Computed values

| Crystal | Space group | System | Functional | Remark | Result | measured |
|---|---|---|---|---|---|---|
| PbBr2 | Cmce, no. 64 | nanosheet, 4 layers | HSE06@PBE | - | theoretical band gap 3.36 eV | bulk PbBr2 (Pnma): optical gap = 3.97 eV (8 K, polarized reflectance) |
| ordered Al0.5In0.5I3O9 | P3, no. 143 | - | SevenNet-0+D3(BJ) (machine-learned potential) | - | volume 15.0 Å³ per atom | - |
| ordered W0.375Mo0.625 | Pmmm, no. 47 | neutral tungsten vacancy (next to 6 Mo and 2 W), 32-atom cell, W-rich | DFT-PBE | doubtful | formation energy 3.03 eV | - |
| ordered Ba3Hf0.5Ti0.5O5 | I-42m, no. 121 | - | DFT-PBE | - | volume 18.9 Å³ per atom | - |
| LuBa2Cu3O6 (101) surface | P4/mmm, no. 123 | 3.6 Å film | SevenNet-0 (machine-learned potential) | - | surface energy 0.65 J/m² | - |
| LiAlO2 | P41212, no. 92 | - | DFT-PBEsol | - | lattice constant a 5.173 Å; lattice constant c 6.265 Å; density 2.611 g/cm³; mean distance to the nearest neighbour 1.807 Å; shortest distance between two atoms 1.762 Å | a = 5.181, c = 6.309 Å (γ-NaAlO2 type), density = 2.55 g/cm³ (γ) |
| ordered TaW0.5Mo0.5P2 | Amm2, no. 38 | tellurium substituting for phosphorus (next to 1 Mo, 4 Ta and 1 W), 1 in 12 | r2SCAN+D3(BJ) | - | density of states within about 0.4 eV of the Fermi level 0.326 states/eV per atom | - |
| Sc2ZnGeO6 | R3, no. 146 | fluorine substituting for oxygen (4-fold site), 16.7% F | DFT-r2SCAN | - | theoretical widest gap near the Fermi level 1.637 eV; theoretical gap between filled and empty levels 0.000 eV | - |
| cubic TiC (001) surface | - | 10.7 Å film | r2SCAN+rVV10 | - | work function 4.70 eV | work function = 3.8 eV ((001) face, experiment quoted from Oshima et al.) |
| CoZnO2 | P-4m2, no. 115 | - | DFT-HSE06 | - | largest spin moment on one atom 2.432 μB | - |
| Fe2B | I4/mcm | neutral Fe vacancy, 24-atom cell | DFT-PBEsol | - | density of states within about 0.4 eV of the Fermi level 0.878 states/eV per atom; spin polarisation near the Fermi level -6.87 %; net spin moment of the cell 23.77 μB; largest spin moment on one atom 1.986 μB | - |
| LaTiSi2 | Pmn21, no. 31 | - | DFT-PBEsol | - | volume 19.2 Å³ per atom | - |
| cubic SrF2 (311) surface | - | 8.8 Å film | HSE06@PBE | - | ionization potential 8.33 eV | SrF2 (Fm-3m): ionisation energy = 10.96 eV (printed as work function, Fermi energy plus half the gap) |
| ordered AlP0.75As0.25 (11-20) surface | R3m, no. 160 | 5.9 Å film | DFT-PBE | - | electron affinity 5.11 eV | - |
| ordered Sn0.3125Ge0.6875 | Pmm2, no. 25 | neutral tin vacancy (site 1 of 3), 32-atom cell | DFT-PBE | - | density of states within about 0.4 eV of the Fermi level 0.224 states/eV per atom | - |
| ordered InP0.5As0.25Sb0.25 | Amm2, no. 38 | neutral indium on the antimony site, 32-atom cell | DFT-r2SCAN | doubtful | net spin moment of the cell 0.444 μB; largest spin moment on one atom 0.041 μB | - |
| CoGa3 | P42/mnm | (100) surface, 6.3 Å film | DFT (LDA) | - | work function 4.32 eV | - |
| ordered Cd0.6Zn0.4Se0.8Te0.2 | Cm, no. 8 | - | DFT-PBE | - | bulk modulus 47 GPa | - |
| Hf2Nb4B5 | C2, no. 5 | - | DFT-PBE | - | volume 13.8 Å³ per atom | - |
| Ge2SiC (11-20) surface | P3m1, no. 156 | 3.6 Å film | DFT-PBE | - | ionization potential 4.40 eV | - |
| ordered LuSi2Ta0.5Nb0.5O8 | P-4m2, no. 115 | - | DFT (LDA) | doubtful: it includes the strain energy of another functional's geometry | energy of mixing from LuSi2NbO8 and LuSi2TaO8 in the I-4m2 structure 0.054 meV/atom | - |
| SiGe2N4 | I-42d, no. 122 | neutral silicon vacancy, 28-atom cell, from the pure elements | DFT (LDA) | doubtful: it includes the strain energy of another functional's geometry | formation energy 11.17 eV | - |
| wurtzite AlP (10-10) surface | P63mc, no. 186 | 16.7 Å film | optB88-vdW | - | electron affinity 4.04 eV | - |
| Zr2TaRuO8 | Imm2, no. 44 | - | SevenNet-0 (machine-learned potential) | doubtful: the cell and its end members may not have kept one structure | energy of mixing from ZrRuO4 and ZrTaO4 in the I41md structure -100.1 meV/atom | - |